Simulation summary

When NaCl-type strontium selenide is calculated with r2SCAN+rVV10 (remark: without LO-TO splitting), the highest Γ-point phonon frequency is 140 cm^-1. As measured, SrSe (Fm-3m) has a zone-centre TO phonon of 141 cm⁻¹.
When MnScInS3 (Cmcm) is calculated with r2SCAN (remark: has imaginary modes; without LO-TO splitting), the highest Γ-point phonon frequency is 357 cm^-1.
When C4H14O6P2Sn (P21/c) is calculated with r2SCAN+rVV10 (remark: without LO-TO splitting), the highest Γ-point phonon frequency is 3163 cm^-1.
When double perovskite barium magnesium tungstate (Fm-3m) is calculated with r2SCAN (remark: without LO-TO splitting), the highest Γ-point phonon frequency is 811 cm^-1. Measurements on it find a highest zone-centre phonon of 807 cm⁻¹ (300 K, Raman spectroscopy).